When NbVS5 [Pnma] is calculated with PBEsol, the lowest optical phonon at the zone centre (negative if imaginary) is -147.3 cm⁻¹.

We ran HSE06 on Ag2InGaTe4 (silver indium gallium telluride) [I-4] and found that its calculated smallest direct gap is 1.081 eV. In the lab, AgGa0.5In0.5Te2 (alloy, I-42d) shows a band gap of 1.16 eV (film, 295 K, optical absorption edge).

When Ga5Al3Sb7As [Pm] is calculated with r2SCAN (remark: doubtful), the mean electron mass is 0.06 electron masses.

When CsRbK4Te2H2 [I4/mmm] (uniaxial strain ε = -1.5% along [110]) is calculated with r2SCAN, the volume is 33.2 Å³ per atom.